formula  symmetry  system  method  result  measured
SrGaO(BO3)  Ccc2  -  Boltzmann equation in the hybrid HSE06  share of the lattice thermal conductivity that is tunnelling between modes at 300 K by the Boltzmann equation in HSE06 24.83 %; ratio of the best direction's lattice thermal conductivity to the worst's at 300 K by the Boltzmann equation in HSE06 1.96; lattice thermal conductivity in HSE06 at 300 K in the worst direction 1.16 W/(m K); mean width of the phonons, as a share of their frequency, at 300 K by the Boltzmann equation in HSE06 3.67 %; mean lattice thermal conductivity at 300 K by the Boltzmann equation in HSE06 1.66 W/(m K)  -
chalcopyrite silver gallium telluride  -  -  r²SCAN+rVV10  density 5.96 g/cm³; energy above competing phases -25 meV/atom; cohesive energy 3.10 eV/atom  density 5.96 g/cm³ (chalcopyrite), cohesive energy 2.81 eV per atom (heat of atomization)
wurtz-stannite Cu₂CdSiS₄  -  -  HSE06 with independent particles  electronic permittivity by independent particles on HSE06's bands 5.78; absorption coefficient at 248 nm on HSE06's bands 58.18 per μm  -
LiZrAs  P4/nmm, #129  -  r²SCAN+D4  net magnetic moment 0.0 μB/atom  -
cadmium pyroantimonate  Fd3̄m, #227  -  r2SCAN  formation energy -1.5 eV/atom  -
Ca₃Bi₄  Cmcm, #63  -  r2SCAN  shear modulus 13 GPa; Young's modulus 36 GPa  -
ScNiCu  Cmcm  (010) surface, no spin  r2SCAN  surface energy 1.8 J/m2  -
Ta₄N₅  I4/m, #87  -  LDA  formation energy -1.5 eV/atom  -
α-LiBi  -  -  r²SCAN+rVV10, with independent particles  film's extinction coefficient k at 193 nm 2.32; film's refractive index n at 193 nm 1.01  -
2H-molybdenum ditelluride  P6₃/mmc, #194  -  HSE06  calculated band gap 1.2 eV  band gap 0.83 eV (2H hexagonal)
KBaPSe4  Pnma  -  r²SCAN+rVV10  density 4.02 g/cm³; energy above competing phases -1 meV/atom; cohesive energy 3.71 eV/atom  -
NaZn₂GaSe₄  I4̄2m, #121  (102) surface  r2SCAN  surface energy 0.4 J/m2  -